Relaxed structures from a DFT study of Au on Mo's site in MoO3 (Pnma)

They can include metastable forms and reference structures, such as a clean host or a free molecule. Learned potentials proposed many of the starting structures, and made any amorphous part.

A periodic cell (AuMo63O192, charge +1, atomic moments summing to 1.8 μB), relaxed in r2SCAN+rVV10 with forces of up to 0.13 eV/Å left:
256
Lattice="0 0 -15.6142 13.7642 0 -7.8071 0 -14.7136 -7.8071" pbc="T T T"
Mo 12.329 -11.954 -27.668
O 10.675 -11.978 -27.49
O 8.101 -13.794 -27.41
O 12.932 -13.795 -27.401
O 12.862 -10.134 -27.36
Mo 8.324 -13.795 -25.685
Mo 8.32 -10.123 -25.686
O 9.983 -13.795 -25.527
O 12.557 -11.989 -25.488
O 9.978 -10.125 -25.54
O 12.541 -8.291 -25.481
O 5.99 -13.795 -25.368
O 7.787 -11.958 -25.372
Mo 12.312 -11.962 -23.759
Mo 12.311 -8.29 -23.755
Mo 12.295 -4.627 -23.756
O 10.655 -11.957 -23.606
O 10.655 -8.289 -23.592
O 10.639 -4.63 -23.587
Au 1.194 -13.796 -23.541
O 8.106 -13.795 -23.5
O 8.111 -10.116 -23.508
O 12.855 -10.13 -23.458
O 8.104 -6.434 -23.509
O 12.85 -13.796 -23.428
O 12.846 -6.456 -23.445
O 12.803 -2.789 -23.438
O 5.684 -11.972 -23.326
O 3.029 -13.795 -22.048
Mo 8.345 -13.795 -21.778
Mo 8.344 -10.103 -21.785
Mo 8.334 -6.426 -21.785
Mo 8.319 -2.756 -21.78
O 1.808 -13.796 -21.635
O 10.002 -13.796 -21.634
O 12.514 -11.945 -21.581
O 10.002 -10.109 -21.628
O 12.535 -8.284 -21.58
O 9.991 -6.424 -21.624
O 12.535 -4.607 -21.572
O 9.975 -2.764 -21.605
O 12.533 -0.92 -21.593
O 7.809 -11.957 -21.472
O 6.033 -10.101 -21.469
O 7.816 -8.266 -21.477
O 5.968 -6.433 -21.47
O 7.787 -4.593 -21.472
O 5.93 -13.795 -21.439
O 1.247 -10.104 -21.404
O 3.849 -11.785 -21.287
O 3.795 -8.293 -21.34
Mo 5.451 -8.266 -21.165
Mo 5.511 -11.923 -21.131
Mo 12.279 -11.948 -19.856
Mo 12.307 -8.274 -19.853
Mo 12.328 -0.923 -19.861
Mo 12.318 -4.601 -19.846
O 10.622 -11.941 -19.696
O 10.651 -8.263 -19.689
O 10.662 -4.591 -19.676
O 10.675 -0.898 -19.682
O 8.115 -13.795 -19.604
O 12.794 -13.796 -19.572
O 0.949 -12.005 -19.595
O 8.113 -10.112 -19.607
O 8.098 -6.428 -19.607
O 8.083 -2.751 -19.602
O 12.861 -2.743 -19.553
O 12.834 -10.113 -19.547
O 0.921 -8.286 -19.527
O 12.851 -6.434 -19.544
O 5.718 -11.942 -19.411
O 3.118 -10.094 -19.371
O 5.665 -8.279 -19.439
O 3.107 -6.439 -19.397
O 5.651 -4.592 -19.436
O 3.081 -13.795 -19.343
Mo 1.459 -10.116 -19.252
Mo 1.45 -6.435 -19.234
Mo 1.424 -13.795 -19.119
Mo 8.335 -13.795 -17.876
Mo 8.33 -10.107 -17.88
Mo 8.32 -6.428 -17.882
Mo 8.32 -2.753 -17.879
O 9.992 -13.795 -17.708
O 12.474 -11.93 -17.671
O 9.987 -10.09 -17.721
O 12.524 -8.264 -17.674
O 9.978 -6.422 -17.723
O 12.541 -4.587 -17.674
O 9.978 -2.752 -17.733
O 12.557 -0.889 -17.681
O 5.984 -13.795 -17.558
O 7.809 -11.953 -17.567
O 5.977 -10.114 -17.555
O 7.793 -8.27 -17.576
O 5.964 -6.434 -17.567
O 7.78 -4.588 -17.571
O 5.928 -2.741 -17.555
O 7.787 -0.918 -17.565
O 1.21 -10.167 -17.529
O 1.224 -6.435 -17.509
O 1.201 -2.791 -17.524
O 1.212 -13.796 -17.416
O 3.798 -11.964 -17.427
O 3.783 -8.272 -17.429
O 3.769 -4.607 -17.427
Mo 5.439 -8.274 -17.257
Mo 5.426 -4.596 -17.261
O 3.756 -0.79 -17.337
Mo 5.455 -11.954 -17.244
Mo 5.422 -0.905 -17.237
Mo 12.312 -0.916 -15.952
Mo 12.23 -11.902 -15.948
Mo 12.296 -8.251 -15.948
Mo 12.312 -4.588 -15.948
O 10.574 -11.872 -15.779
O 10.64 -8.247 -15.779
O 10.655 -4.59 -15.785
O 10.655 -0.922 -15.799
O 8.096 -13.794 -15.701
O 12.615 -13.796 -15.654
O 8.103 -10.113 -15.698
O 0.917 -8.286 -15.655
O 8.104 -6.442 -15.702
O 8.111 -2.759 -15.701
O 12.855 -2.748 -15.65
O 0.829 -1.018 -15.684
O 0.918 -11.971 -15.611
O 12.803 -10.09 -15.63
O 12.847 -6.423 -15.638
O 0.901 -4.61 -15.636
O 3.103 -13.795 -15.461
O 5.664 -11.959 -15.519
O 3.105 -10.117 -15.505
O 5.657 -8.277 -15.53
O 3.103 -6.438 -15.487
O 5.657 -4.598 -15.536
O 3.102 -2.748 -15.518
O 5.683 -0.904 -15.518
Mo 1.447 -13.796 -15.32
Mo 1.448 -10.113 -15.339
Mo 1.445 -6.443 -15.33
Mo 1.448 -2.78 -15.333
Mo 8.322 -13.795 -13.976
Mo 8.319 -10.119 -13.972
Mo 8.335 -6.45 -13.978
Mo 8.344 -2.774 -13.977
O 9.981 -13.795 -13.825
O 12.534 -11.959 -13.786
O 9.975 -10.111 -13.797
O 12.535 -8.271 -13.764
O 9.992 -6.453 -13.817
O 12.536 -4.595 -13.772
O 10.002 -2.768 -13.821
O 12.514 -0.933 -13.773
O 7.784 -11.959 -13.662
O 5.96 -10.122 -13.656
O 7.787 -8.283 -13.665
O 5.968 -6.443 -13.663
O 7.816 -4.61 -13.67
O 6.032 -2.776 -13.662
O 7.808 -0.92 -13.665
O 1.192 -13.795 -13.578
O 5.961 -13.794 -13.648
O 1.226 -10.107 -13.616
O 1.219 -6.441 -13.605
O 1.246 -2.775 -13.596
O 3.77 -11.962 -13.532
O 3.773 -8.284 -13.525
O 3.795 -4.583 -13.532
O 3.849 -1.092 -13.481
Mo 5.429 -8.283 -13.355
Mo 5.451 -4.61 -13.357
Mo 5.426 -11.957 -13.342
Mo 5.511 -0.953 -13.324
Mo 12.318 -8.276 -12.039
Mo 12.308 -4.603 -12.046
Mo 12.279 -0.93 -12.049
O 10.663 -8.283 -11.868
O 10.651 -4.616 -11.883
O 10.622 -0.938 -11.889
O 0.89 -11.948 -11.764
O 8.083 -10.124 -11.795
O 8.098 -6.447 -11.8
O 8.113 -2.763 -11.8
O 0.95 -0.872 -11.789
O 0.912 -8.275 -11.746
O 12.852 -6.443 -11.737
O 0.921 -4.592 -11.72
O 12.834 -2.765 -11.74
Mo 1.416 -13.796 -11.568
O 3.077 -13.795 -11.586
O 5.62 -11.961 -11.611
O 3.099 -10.141 -11.575
O 5.65 -8.284 -11.629
O 3.106 -6.437 -11.59
O 5.665 -4.598 -11.632
O 3.118 -2.781 -11.564
O 5.718 -0.934 -11.604
Mo 1.438 -10.113 -11.436
Mo 1.449 -6.443 -11.427
Mo 1.459 -2.761 -11.445
Mo 8.32 -6.448 -10.074
Mo 8.33 -2.769 -10.073
O 9.977 -6.454 -9.915
O 12.524 -4.615 -9.867
O 9.987 -2.788 -9.915
O 12.475 -0.948 -9.864
O 1.009 -13.796 -9.839
O 7.779 -8.288 -9.764
O 5.963 -6.442 -9.76
O 7.793 -4.606 -9.768
O 7.809 -0.923 -9.76
O 1.202 -10.087 -9.717
O 5.927 -10.135 -9.749
O 1.224 -6.444 -9.702
O 5.976 -2.761 -9.748
O 1.21 -2.71 -9.722
O 3.769 -8.27 -9.62
O 3.783 -4.602 -9.622
O 3.798 -0.911 -9.619
O 3.756 -12.087 -9.53
Mo 5.426 -8.28 -9.454
Mo 5.422 -11.971 -9.431
Mo 5.439 -4.602 -9.45
Mo 5.455 -0.921 -9.436
Mo 12.23 -0.976 -8.141
O 10.575 -1.005 -7.974
O 0.83 -11.86 -7.88
O 8.103 -2.762 -7.891
O 0.902 -8.268 -7.828
O 0.917 -4.593 -7.848
O 0.918 -0.907 -7.803
O 3.103 -10.132 -7.711
O 5.657 -8.279 -7.729
O 3.103 -6.437 -7.679
O 5.656 -4.6 -7.723
O 3.104 -2.759 -7.697
O 5.664 -0.917 -7.712
Mo 1.448 -10.099 -7.527
Mo 1.446 -6.435 -7.522
Mo 1.448 -2.765 -7.531
O 7.784 -0.916 -5.855
O 1.219 -6.437 -5.797
O 1.226 -2.771 -5.808
O 5.96 -2.753 -5.849
O 3.773 -4.589 -5.717
O 3.771 -0.913 -5.724
Mo 5.43 -4.592 -5.548
Mo 5.426 -0.918 -5.535
O 0.891 -0.929 -3.957
O 0.913 -4.603 -3.938
O 3.099 -2.735 -3.766
O 5.62 -0.915 -3.804
Mo 1.439 -2.765 -3.629

A periodic cell (AuMo63O192, charge -2, atomic moments summing to 0.8 μB), relaxed in r2SCAN+rVV10 with forces of up to 0.19 eV/Å left:
256
Lattice="0 0 -15.6142 13.7642 0 -7.8071 0 -14.7136 -7.8071" pbc="T T T"
Mo 12.306 -11.946 -27.634
O 10.653 -11.968 -27.45
O 8.112 -13.818 -27.431
O 12.877 -13.796 -27.374
O 12.82 -10.116 -27.315
Mo 8.316 -13.787 -25.698
O 9.975 -13.859 -25.52
O 12.526 -11.983 -25.453
O 9.914 -10.085 -25.496
O 5.964 -13.896 -25.429
O 7.916 -11.993 -25.382
O 12.524 -8.275 -25.449
Mo 4.827 -12.507 -24.613
O 3.829 -13.601 -23.759
Mo 12.307 -11.961 -23.725
Mo 12.303 -8.277 -23.721
Mo 12.31 -4.6 -23.732
O 10.652 -11.967 -23.558
O 10.649 -8.27 -23.55
O 10.654 -4.603 -23.562
O 8.088 -13.816 -23.508
O 8.116 -10.106 -23.478
O 8.129 -6.421 -23.495
O 12.855 -13.796 -23.409
O 12.836 -10.126 -23.427
O 12.843 -6.446 -23.417
O 12.834 -2.786 -23.412
Au 1.357 -13.803 -23.328
O 5.676 -11.728 -23.244
Mo 8.321 -13.792 -21.786
Mo 8.328 -10.11 -21.764
Mo 8.341 -6.438 -21.773
Mo 8.335 -2.771 -21.782
O 9.981 -13.799 -21.62
O 9.989 -10.122 -21.587
O 10 -6.429 -21.597
O 9.993 -2.785 -21.602
O 12.529 -0.935 -21.562
O 5.994 -13.799 -21.506
O 7.811 -11.96 -21.467
O 12.538 -11.966 -21.535
O 7.825 -8.265 -21.452
O 12.531 -8.284 -21.547
O 5.994 -6.416 -21.457
O 7.804 -4.598 -21.464
O 12.528 -4.61 -21.541
O 1.339 -13.812 -21.428
O 3.778 -12.009 -21.316
O 1.175 -10.072 -21.34
O 5.987 -10.09 -21.347
O 3.766 -8.258 -21.298
Mo 5.441 -11.942 -21.188
Mo 5.429 -8.258 -21.178
Mo 12.316 -11.959 -19.807
Mo 12.309 -8.28 -19.819
Mo 12.306 -4.607 -19.817
Mo 12.319 -0.934 -19.833
O 10.652 -8.28 -19.655
O 10.664 -0.922 -19.664
O 8.116 -13.807 -19.598
O 10.659 -11.968 -19.642
O 8.106 -10.122 -19.584
O 8.126 -6.434 -19.59
O 10.65 -4.607 -19.646
O 8.134 -2.775 -19.607
O 12.861 -13.793 -19.494
O 0.886 -11.955 -19.505
O 12.853 -10.121 -19.515
O 0.897 -8.269 -19.489
O 12.834 -6.44 -19.513
O 12.837 -2.763 -19.512
O 3.061 -13.817 -19.424
O 5.686 -11.995 -19.45
O 3.095 -10.129 -19.38
O 5.673 -8.222 -19.436
O 3.097 -6.426 -19.366
O 5.662 -4.6 -19.441
Mo 1.407 -13.797 -19.206
Mo 1.438 -10.114 -19.221
Mo 1.44 -6.434 -19.207
Mo 8.32 -13.808 -17.871
Mo 8.328 -10.119 -17.863
Mo 8.346 -6.443 -17.866
Mo 8.352 -2.765 -17.881
O 9.978 -13.826 -17.682
O 9.988 -10.091 -17.716
O 10.006 -6.451 -17.698
O 10.013 -2.76 -17.704
O 5.976 -13.818 -17.58
O 7.811 -11.966 -17.565
O 12.532 -11.934 -17.634
O 5.965 -10.126 -17.594
O 7.802 -8.28 -17.561
O 12.53 -8.273 -17.647
O 5.983 -6.442 -17.565
O 7.827 -4.613 -17.56
O 12.538 -4.596 -17.641
O 6.033 -2.814 -17.601
O 7.801 -0.957 -17.576
O 12.532 -0.901 -17.645
O 1.227 -13.796 -17.481
O 3.771 -11.981 -17.459
O 1.207 -10.122 -17.488
O 1.211 -6.427 -17.481
O 1.251 -2.792 -17.488
O 3.808 -1.095 -17.471
O 3.773 -8.286 -17.441
O 3.79 -4.595 -17.428
Mo 5.433 -11.977 -17.294
Mo 5.435 -8.293 -17.292
Mo 5.449 -4.625 -17.266
Mo 5.465 -1.008 -17.272
Mo 12.233 -11.938 -15.913
Mo 12.31 -8.278 -15.917
Mo 12.317 -4.599 -15.914
Mo 12.319 -0.919 -15.916
O 10.578 -11.805 -15.792
O 8.084 -13.81 -15.701
O 8.095 -10.116 -15.692
O 10.653 -8.27 -15.746
O 8.114 -6.438 -15.694
O 10.66 -4.594 -15.745
O 8.121 -2.768 -15.697
O 10.665 -0.926 -15.738
O 12.475 -13.796 -15.633
O 0.908 -11.97 -15.612
O 5.655 -11.968 -15.576
O 12.823 -10.093 -15.601
O 0.904 -8.279 -15.617
O 5.667 -8.278 -15.567
O 12.844 -6.428 -15.606
O 0.894 -4.611 -15.611
O 12.855 -2.752 -15.614
O 0.864 -1.015 -15.603
O 3.1 -13.798 -15.481
O 3.094 -10.122 -15.475
O 3.093 -6.428 -15.484
O 5.667 -4.591 -15.539
O 5.699 -1.014 -15.542
O 3.105 -2.765 -15.419
Mo 1.449 -13.794 -15.295
Mo 1.437 -10.115 -15.32
Mo 1.437 -6.434 -15.304
Mo 1.446 -2.767 -15.273
Mo 8.321 -13.801 -13.976
Mo 8.307 -10.117 -13.962
Mo 8.329 -6.435 -13.966
Mo 8.327 -2.757 -13.97
O 9.985 -13.794 -13.836
O 12.507 -11.944 -13.751
O 9.965 -10.107 -13.782
O 9.989 -6.433 -13.801
O 9.986 -2.755 -13.794
O 5.977 -13.821 -13.681
O 7.793 -11.964 -13.677
O 5.961 -10.105 -13.668
O 7.791 -8.27 -13.669
O 12.525 -8.265 -13.729
O 5.985 -6.426 -13.692
O 7.799 -4.594 -13.671
O 12.545 -4.588 -13.741
O 5.961 -2.765 -13.65
O 7.794 -0.925 -13.664
O 12.553 -0.909 -13.729
O 1.251 -13.796 -13.553
O 1.187 -10.125 -13.6
O 3.781 -8.244 -13.555
O 1.221 -6.433 -13.575
O 3.777 -0.844 -13.597
O 3.759 -11.977 -13.507
O 3.778 -4.617 -13.515
O 1.204 -2.802 -13.539
Mo 5.438 -8.27 -13.364
Mo 5.439 -4.604 -13.357
Mo 5.433 -0.908 -13.392
Mo 5.428 -11.957 -13.332
Mo 12.298 -8.268 -12.005
Mo 12.313 -4.592 -12.014
Mo 12.318 -0.915 -12.003
O 10.656 -4.59 -11.862
O 10.66 -0.915 -11.854
O 8.064 -10.123 -11.811
O 10.642 -8.264 -11.845
O 8.111 -6.423 -11.808
O 8.088 -2.764 -11.804
O 0.939 -11.963 -11.692
O 5.654 -11.998 -11.657
O 3.077 -9.991 -11.68
O 0.873 -8.263 -11.721
O 12.837 -6.431 -11.709
O 0.905 -4.606 -11.684
O 12.859 -2.752 -11.712
O 0.879 -0.927 -11.692
O 5.625 -0.92 -11.66
O 5.647 -8.228 -11.648
O 3.097 -6.46 -11.556
O 5.664 -4.614 -11.633
O 3.102 -2.742 -11.578
O 3.137 -13.804 -11.53
Mo 1.477 -13.787 -11.432
Mo 1.445 -10.09 -11.41
Mo 1.442 -6.443 -11.395
Mo 1.446 -2.764 -11.408
Mo 8.251 -10.152 -10.078
Mo 8.332 -6.446 -10.077
Mo 8.315 -2.776 -10.078
O 9.992 -6.41 -9.903
O 9.976 -2.786 -9.931
O 3.679 -11.556 -9.793
O 7.847 -8.242 -9.759
O 7.791 -4.594 -9.761
O 12.533 -4.6 -9.847
O 5.967 -2.772 -9.775
O 7.785 -0.933 -9.769
O 12.515 -0.943 -9.832
O 1.238 -13.794 -9.676
O 1.279 -10.067 -9.681
O 6.069 -10.026 -9.744
O 1.216 -6.447 -9.668
O 5.998 -6.434 -9.737
O 1.224 -2.757 -9.676
O 3.816 -8.389 -9.595
O 3.787 -4.635 -9.623
O 3.775 -0.926 -9.633
Mo 5.436 -0.95 -9.47
Mo 5.481 -8.373 -9.409
Mo 5.448 -4.65 -9.449
Mo 12.237 -0.94 -8.108
O 10.584 -1.081 -7.968
O 8.118 -2.77 -7.895
O 0.878 -11.866 -7.787
O 0.895 -8.266 -7.797
O 0.914 -4.597 -7.804
O 0.916 -0.91 -7.801
O 3.1 -6.454 -7.662
O 5.664 -4.595 -7.719
O 3.106 -2.764 -7.67
O 5.653 -0.946 -7.744
O 5.688 -8.273 -7.646
Mo 1.448 -10.114 -7.459
O 3.108 -10.121 -7.548
Mo 1.444 -6.449 -7.495
Mo 1.45 -2.765 -7.507
O 5.988 -2.766 -5.871
O 7.809 -0.934 -5.869
O 1.22 -6.438 -5.766
O 1.22 -2.75 -5.781
O 3.783 -4.603 -5.724
O 3.781 -0.912 -5.718
Mo 5.443 -4.595 -5.557
Mo 5.444 -0.92 -5.565
O 0.9 -4.6 -3.911
O 0.932 -0.909 -3.882
O 3.102 -2.791 -3.794
O 5.676 -0.976 -3.845
Mo 1.45 -2.768 -3.597

A periodic cell (AuMo63O192, atomic moments summing to 0.9 μB), relaxed in r2SCAN+rVV10 with forces of up to 0.23 eV/Å left:
256
Lattice="0 0 -15.6142 13.7642 0 -7.8071 0 -14.7136 -7.8071" pbc="T T T"
Mo 12.331 -11.956 -27.668
O 10.677 -11.981 -27.481
O 8.11 -13.793 -27.407
O 12.925 -13.795 -27.404
O 12.861 -10.134 -27.356
Mo 8.328 -13.794 -25.68
Mo 8.324 -10.122 -25.682
O 9.985 -13.794 -25.515
O 12.556 -11.986 -25.483
O 9.982 -10.123 -25.537
O 12.541 -8.287 -25.477
O 5.997 -13.795 -25.362
O 7.792 -11.957 -25.368
Mo 5.426 -11.972 -25.038
Mo 12.313 -11.957 -23.755
Mo 12.313 -8.278 -23.751
Mo 12.305 -4.605 -23.758
O 10.655 -11.952 -23.601
O 10.655 -8.281 -23.586
O 10.648 -4.612 -23.582
Au 1.318 -13.796 -23.545
O 8.106 -13.793 -23.495
O 8.119 -10.114 -23.505
O 12.851 -10.125 -23.455
O 8.109 -6.429 -23.507
O 12.844 -13.796 -23.428
O 12.847 -6.45 -23.444
O 12.816 -2.791 -23.434
O 5.684 -11.969 -23.318
O 3.23 -13.803 -21.911
Mo 8.35 -13.794 -21.773
Mo 8.351 -10.1 -21.781
Mo 8.343 -6.421 -21.782
Mo 8.322 -2.756 -21.775
O 1.946 -13.799 -21.678
O 10.008 -13.794 -21.634
O 12.511 -11.943 -21.575
O 10.009 -10.106 -21.62
O 12.537 -8.278 -21.577
O 9.999 -6.413 -21.623
O 12.532 -4.609 -21.565
O 9.976 -2.77 -21.589
O 12.524 -0.922 -21.592
O 7.82 -11.955 -21.469
O 6.062 -10.09 -21.466
O 7.831 -8.26 -21.475
O 5.973 -6.432 -21.467
O 7.788 -4.591 -21.466
O 5.921 -13.795 -21.421
O 1.251 -10.087 -21.384
O 3.876 -11.696 -21.262
O 3.805 -8.303 -21.337
Mo 5.461 -8.266 -21.161
Mo 5.522 -11.914 -21.122
Mo 12.329 -0.92 -19.861
Mo 12.278 -11.946 -19.848
Mo 12.307 -8.27 -19.85
Mo 12.319 -4.598 -19.841
O 10.62 -11.941 -19.688
O 10.649 -8.254 -19.691
O 10.663 -4.593 -19.667
O 10.675 -0.893 -19.674
O 8.132 -13.794 -19.597
O 12.79 -13.795 -19.574
O 0.957 -12.001 -19.604
O 8.112 -10.109 -19.605
O 12.831 -10.108 -19.55
O 8.104 -6.425 -19.604
O 8.084 -2.75 -19.598
O 12.856 -2.742 -19.55
O 0.917 -8.28 -19.518
O 12.852 -6.433 -19.541
O 5.739 -11.936 -19.4
O 5.671 -8.276 -19.434
O 3.108 -6.439 -19.4
O 5.653 -4.591 -19.435
O 3.107 -13.793 -19.3
Mo 1.463 -10.114 -19.256
O 3.123 -10.08 -19.349
Mo 1.449 -6.433 -19.234
Mo 1.446 -13.795 -19.148
Mo 8.343 -13.795 -17.868
Mo 8.336 -10.103 -17.879
Mo 8.326 -6.427 -17.878
Mo 8.325 -2.753 -17.875
O 9.998 -13.793 -17.685
O 12.482 -11.931 -17.674
O 9.992 -10.072 -17.735
O 12.525 -8.266 -17.68
O 9.982 -6.425 -17.717
O 12.54 -4.59 -17.67
O 9.983 -2.754 -17.731
O 12.555 -0.891 -17.676
O 5.992 -13.794 -17.553
O 7.822 -11.949 -17.562
O 7.796 -8.267 -17.573
O 5.969 -6.431 -17.565
O 7.785 -4.588 -17.566
O 5.935 -2.741 -17.552
O 7.793 -0.918 -17.561
O 1.198 -10.165 -17.532
O 5.982 -10.11 -17.548
O 1.227 -6.429 -17.509
O 1.194 -2.789 -17.528
O 1.196 -13.794 -17.443
O 3.806 -11.958 -17.421
O 3.787 -8.266 -17.424
O 3.772 -4.603 -17.425
Mo 5.443 -8.27 -17.254
Mo 5.429 -4.593 -17.259
O 3.763 -0.792 -17.341
Mo 5.463 -11.952 -17.243
Mo 5.426 -0.904 -17.23
Mo 12.306 -8.273 -15.951
Mo 12.22 -11.934 -15.947
Mo 12.313 -4.6 -15.944
Mo 12.313 -0.921 -15.948
O 10.568 -11.788 -15.79
O 10.649 -8.265 -15.775
O 10.655 -4.598 -15.778
O 10.655 -0.926 -15.793
O 8.089 -13.793 -15.696
O 12.454 -13.795 -15.664
O 8.113 -10.109 -15.695
O 0.914 -8.279 -15.658
O 8.11 -6.445 -15.7
O 8.123 -2.76 -15.699
O 0.834 -1.022 -15.658
O 0.912 -11.966 -15.621
O 12.818 -10.087 -15.629
O 12.847 -6.427 -15.637
O 0.892 -4.611 -15.635
O 12.85 -2.753 -15.647
O 3.097 -13.795 -15.477
O 5.673 -11.958 -15.517
O 3.1 -10.113 -15.512
O 5.661 -8.273 -15.527
O 3.099 -6.428 -15.485
O 5.662 -4.598 -15.534
O 3.084 -2.734 -15.533
O 5.683 -0.907 -15.51
Mo 1.439 -13.796 -15.335
Mo 1.442 -10.106 -15.347
Mo 1.44 -6.429 -15.328
Mo 1.429 -2.757 -15.321
Mo 8.326 -13.794 -13.973
Mo 8.322 -10.118 -13.967
Mo 8.343 -6.455 -13.975
Mo 8.354 -2.776 -13.975
O 9.985 -13.794 -13.835
O 12.525 -11.954 -13.784
O 9.976 -10.103 -13.78
O 12.534 -8.27 -13.758
O 10 -6.467 -13.816
O 12.538 -4.602 -13.77
O 10.011 -2.769 -13.809
O 12.511 -0.935 -13.768
O 7.79 -11.959 -13.657
O 5.964 -10.121 -13.654
O 7.787 -8.283 -13.659
O 5.972 -6.442 -13.66
O 7.833 -4.616 -13.668
O 6.072 -2.787 -13.658
O 7.82 -0.92 -13.663
O 1.186 -13.796 -13.599
O 5.962 -13.794 -13.645
O 1.222 -10.102 -13.624
O 1.216 -6.439 -13.601
O 1.252 -2.786 -13.574
O 3.772 -11.96 -13.534
O 3.776 -8.284 -13.526
O 3.806 -4.562 -13.53
Mo 5.432 -8.282 -13.354
Mo 5.461 -4.607 -13.352
O 3.88 -1.195 -13.448
Mo 5.427 -11.957 -13.342
Mo 5.524 -0.963 -13.312
Mo 12.322 -8.279 -12.034
Mo 12.308 -4.607 -12.043
Mo 12.278 -0.931 -12.041
O 10.665 -8.282 -11.858
O 10.65 -4.625 -11.885
O 10.62 -0.936 -11.881
O 0.884 -11.944 -11.776
O 8.083 -10.124 -11.79
O 8.104 -6.45 -11.797
O 8.114 -2.765 -11.797
O 0.959 -0.874 -11.794
O 0.91 -8.274 -11.747
O 12.854 -6.444 -11.734
O 0.913 -4.598 -11.712
O 12.831 -2.769 -11.744
Mo 1.408 -13.795 -11.562
O 3.071 -13.795 -11.594
O 5.623 -11.961 -11.611
O 3.095 -10.144 -11.576
O 5.652 -8.283 -11.627
O 3.106 -6.435 -11.594
O 5.672 -4.6 -11.625
O 5.745 -0.938 -11.59
O 3.12 -2.804 -11.531
Mo 1.433 -10.116 -11.438
Mo 1.448 -6.445 -11.427
Mo 1.46 -2.765 -11.45
Mo 8.325 -6.448 -10.071
Mo 8.337 -2.772 -10.071
O 9.982 -6.451 -9.909
O 12.525 -4.612 -9.872
O 9.993 -2.806 -9.928
O 12.484 -0.947 -9.867
O 1.02 -13.794 -9.847
O 7.784 -8.287 -9.759
O 5.97 -6.444 -9.757
O 7.796 -4.608 -9.766
O 7.823 -0.926 -9.754
O 1.195 -10.09 -9.723
O 5.932 -10.134 -9.745
O 1.227 -6.448 -9.703
O 5.979 -2.765 -9.741
O 1.189 -2.713 -9.726
O 3.772 -8.27 -9.619
O 3.787 -4.613 -9.614
O 3.806 -0.913 -9.616
O 3.763 -12.085 -9.534
Mo 5.428 -8.282 -9.452
Mo 5.443 -4.605 -9.447
Mo 5.462 -0.922 -9.435
Mo 12.22 -0.943 -8.14
O 10.568 -1.088 -7.986
O 0.835 -11.856 -7.85
O 0.913 -4.599 -7.851
O 8.112 -2.765 -7.888
O 0.893 -8.266 -7.83
O 0.912 -0.911 -7.815
O 3.086 -10.143 -7.723
O 5.66 -8.278 -7.727
O 3.099 -6.448 -7.677
O 5.663 -4.602 -7.72
O 3.098 -2.762 -7.71
O 5.673 -0.917 -7.709
Mo 1.431 -10.121 -7.516
Mo 1.44 -6.449 -7.52
Mo 1.44 -2.771 -7.54
O 7.79 -0.915 -5.85
O 1.217 -6.44 -5.793
O 1.224 -2.776 -5.816
O 5.965 -2.753 -5.847
O 3.776 -4.588 -5.718
O 3.773 -0.915 -5.726
Mo 5.433 -4.593 -5.548
Mo 5.427 -0.918 -5.534
O 0.883 -0.933 -3.967
O 0.91 -4.604 -3.94
O 3.095 -2.731 -3.767
O 5.623 -0.914 -3.803
Mo 1.433 -2.762 -3.629
